| Compound | Symmetry | Case | Theory | Remark | Result | measured |
|---|---|---|---|---|---|---|
| tetragonal Sc3ZrNi2 intermetallic | P4/mmm | - | DFT (PBEsol) | - | C33 106.6 GPa; C44 49.97 GPa; ν_VRH 0.335; aggregate compressional wave velocity VP 5.172 km s⁻¹; transverse elastic wave velocity in the polycrystal 2.577 km s⁻¹; Debye temperature from elastic constants 330.6 K | - |
| L10 FeNi | P4/mmm | at 2 GPa | DFT (r2SCAN) | - | net spin moment 1.74 μB/atom | Fe0.5Ni0.5 (alloy, Fm-3m) at ambient pressure: saturation moment per atom 1.69 μB (experimental value quoted from Swartzendruber et al.) |
| tetragonal WMn4 intermetallic | I4/m | - | MACE-MPA-0 (machine-learned potential) | doubtful: it relaxed to a cell whose proportions differ from the given one's by over 8% | C44 91.25 GPa; ν_VRH 0.309; aggregate compressional wave velocity VP 4.450 km s⁻¹; transverse elastic wave velocity in the polycrystal 2.337 km s⁻¹; Debye temperature from elastic constants 337.7 K | - |
| hexagonal TiZnIn intermetallic | P63/mmc | - | MACE-MPA-0 (machine-learned potential) | without LO-TO splitting | top zone-centre optical mode 204 1/cm | - |